Computed values

## Ni2Co3Fe (P-62m), (10-10) slab
r²SCAN results
surface energy: 2.43 J/m²

## Pt3Ge2 (Pnma), (210) slab
r²SCAN results
surface energy: 0.82 J/m²

## TiSeF8 (P21/c)
r²SCAN results
volume: 15.1 Å³ per atom

## Ir5Ni (Pmmn)
r²SCAN results
remark: the magnetic order is undecided
largest atomic moment: 0.30 μB
magnetisation: 0.00 T
size of the spin polarisation at Fermi level: 0.00 %
lead of parallel spins over the best other order: -1 meV per magnetic atom

## copper aluminate (CuAl2O4) (P42/mcm)
r2SCAN+U+rVV10 results
volume: 11.6 Å³ per atom
measured: CuAl2O4 (Fd-3m): volume = 9.33 Å³/atom (diffraction)

## MoZnN2 (P63/mmc)
r²SCAN results
density: 8.05 g/cm³
energy above competing phases: 22 meV/atom
cohesive energy: 4.59 eV/atom

## CdZn4Te5 (I-4m2), light: lamp, lifetime: 1, gap: HSE06, bands: semilocal
HSE06, with r2SCAN's spin-orbit correction results
theoretical band gap in the cell: 1.74 eV

## strontium carbonate (SrCO3) (P-62c)
r²SCAN results
bulk modulus: 46 GPa
measured: SrCO3 (Pnma): bulk modulus = 62 GPa (powder, high-pressure X-ray diffraction)

## Fe3Ge (I4/mmm)
r2SCAN+rVV10 results
largest atomic moment: 2.68 μB
magnetisation: 1.83 T
size of the spin polarisation at Fermi level: 41 %
lead of parallel spins over the best other order: 123 meV per magnetic atom
measured: Fe3Ge (Pm-3m): ordered moment = 2.2 μB (for Fe, by magnetisation measurements); Fe3Ge (hexagonal, P63/mmc): saturation moment per atom = 1.5 μB

## NbFeCuO6 (P222)
r2SCAN+U results
energy of formation: -1.68 eV per atom

## Ga2SbAs (Pna21), (320) slab
r2SCAN+rVV10 results
surface energy: 0.67 J/m²

## Fe4YCaSi4 (P4/mmm)
GGA-PBEsol results
remark: the magnetic order is undecided
largest atomic moment: 0.46 μB
magnetisation: 0.15 T
size of the spin polarisation at Fermi level: 48 %
lead of parallel spins over the best other order: 3 meV per magnetic atom

## NbTi2NiN5 (Cm)
r²SCAN results
theoretical band gap: 0.27 eV

## double hexagonal close-packed iron monohydride, (10-13) slab
r²SCAN results
surface energy: 1.14 J/m²

## vanadium antimonate (VSbO4) (I41md), start: HSE06
spin-polarised G0W0@HSE06 (with r2SCAN+U's spin-orbit coupling added) results
band gap by G0W0 from HSE06 with spin-orbit coupling: 2.16 eV
splitting of the conduction edge between the spins by G0W0 from HSE06 with spin-orbit coupling: 0.27 eV
margin from the conduction edge up to the lowest empty d level by G0W0 from HSE06 with spin-orbit coupling: 1.14 eV

## Sn3AlMn8Nb4 (Pm-3m), (100) slab
r2SCAN+rVV10 results
surface energy: 1.75 J/m²

## Ti5K2Te8 (P2/m)
r²SCAN results
energy of formation: -0.90 eV per atom

## AlMoB2O6 (R-3), double counting: following, bands: r2scan, kelvin: 600
r2SCAN+DMFT at 600 K results
magnetic ions' share of the states at the poorer edge of the gap by DMFT, taken as 0 if there is no gap or a wide band sets it: 86 %

## AlCuSi2N4 (I-4)
HSE results
theoretical band gap: 3.53 eV

## V6WO12 (R-3)
r²SCAN results
energy of formation: -2.54 eV per atom

## Mn4Al2B4O12Te (I-42m), (110) surface
r2SCAN+U results
remark: may be polar
surface energy: 1.12 J/m²

## Co2NiSi (I-4m2)
r²SCAN results
density: 8.09 g/cm³
energy above competing phases: 75 meV/atom
cohesive energy: 4.94 eV/atom
states at Fermi level: 0.73 per eV per atom

## Zr2CuO5 (P-1)
r²SCAN results
volume: 11.3 Å³ per atom

## Re8Ca4SrBa3O24 (P1)
HSE results
energy of formation: -2.08 eV per atom

## lithium iron(III) pyrophosphate (LiFeP2O7) (Aem2)
r2SCAN+U results
energy of formation: -2.26 eV per atom

## CrV3Zr4As4 (Pmmm), (001) slab
r²SCAN results
surface energy: 1.66 J/m²

## HfInAg3O5 (P31m)
r2SCAN+rVV10 results
density: 7.90 g/cm³
energy above competing phases: 29 meV/atom
cohesive energy: 5.00 eV/atom

## B5AsN4 (P21)
r2SCAN+rVV10 results
energy of formation: -0.97 eV per atom

## TaHfTbN4 (Pnma)
r²SCAN results
remark: 4f moments left out
net moment: 0.00 μB per atom

## Re2Nb2Ba3K2O13 (Amm2)
r²SCAN results
largest atomic moment: 1.09 μB
magnetisation: 0.00 T

## Sb(TeO3)I (R32)
r²SCAN results
energy of formation: -0.99 eV per atom

## Y2BO3N (P3m1)
r²SCAN results
theoretical band gap: 3.72 eV